HSE06@PBE run on epsilon-indium monoselenide finished: computed lowest direct bandgap = 0.890 eV [experiment: band gap 1.31 eV (4 K, near-band-edge photoluminescence peak)]